Au2GeSb (R-3m) by PBEsol -> DOS near EF (about ±0.4 eV) 0.443 states/eV per atom
iron (Fe) (Fm3̄m, no. 225), (111) facet, 9.8 Å film by rMS-RPBEl (remark: doubtful) -> electron work function 4.42 eV; vs experiment: Fe (Im-3m): work function = 4.81 eV ((111) face)
VMo₂CrN₄ (P3m1, no. 156), (112̄0) facet, 4.2 Å film by LDA -> electron work function 4.57 eV
KCuS (Pnma, no. 62), (001) facet, 12.4 Å film by HISS (remark: doubtful: it includes the strain energy of another functional's geometry) -> surface formation energy 0.38 J m⁻²
NiAg5Cu6Sn4 (Pm) by PBEsol -> DOS near EF (about ±0.4 eV) 0.314 states/eV per atom
Fe₅Ni₇ (C2/m, no. 12) by EAM (force field) -> modulus of rigidity (Hill average) 56.72 GPa, aggregate Young's modulus Y (VRH) 150.7 GPa, VRH Poisson's ratio 0.328, longitudinal sound velocity vl (polycrystalline) 5.104 km/s, polycrystalline transverse sound velocity 2.580 km/s, θD^el 384.8 K
Ir₅AuZn₆ (Immm, no. 71) by EV93 -> DOS near EF (about ±0.4 eV) 0.524 states/eV per atom
Cr₂Ag₂SbS₆ (C2/m, no. 12), (010) facet, 16.1 Å film by PBEsol -> maximum spin magnetic moment on a single atom 2.513 μ_B
Cu₃In₂ (P3̄m1, no. 164) by vdW-DF2 -> DOS near EF (about ±0.4 eV) 0.225 states/eV per atom
CdHgZn₃Te₅ (P1, no. 1), neutral Zn vacancy (VZn) (site 1 of 3), 30-atom cell by PBEsol -> theoretical largest eigenvalue gap in the neighborhood of the Fermi level 0.621 eV, theoretical HOMO-LUMO gap 0.000 eV
WMoSSe₃ (P6̄m2, no. 187) by HSE06 -> theoretical largest eigenvalue gap in the neighborhood of the Fermi level 1.111 eV, theoretical HOMO-LUMO gap 1.111 eV
α-tantalum hemicarbide, Gd substituting for Ta (GdTa), 1 in 18 by PBEsol -> ΔE_sub 2.40 eV
Sc₄Pd₂CuGa (R3̄m, no. 166), neutral Cu on the Ga site (CuGa), 32-atom cell, from the pure elements by r²SCAN+SOC -> defect formation enthalpy ΔHf 0.82 eV
Ti₂NbVO₈ (Imm2, no. 44) by CHGNet 0.3.0 (machine-learned potential) -> lowest q = 0 optical phonon frequency ν_opt (minus sign if imaginary) -83.67 cm-1
tungsten dinitride (WN₂) (Fd3̄m, no. 227), vanadium substituting for W, 25% V by r²SCAN+D3(BJ)-ATM (remark: doubtful) -> theoretical largest eigenvalue gap in the neighborhood of the Fermi level 0.902 eV
TaFeCo4 (F-43m), neutral Ta vacancy, 24-atom cell by PBEsol+DMFT -> largest paramagnetic-state d-shell local moment at long times 2.532 μ_B, largest instantaneous d-shell magnetic moment 2.756 μ_B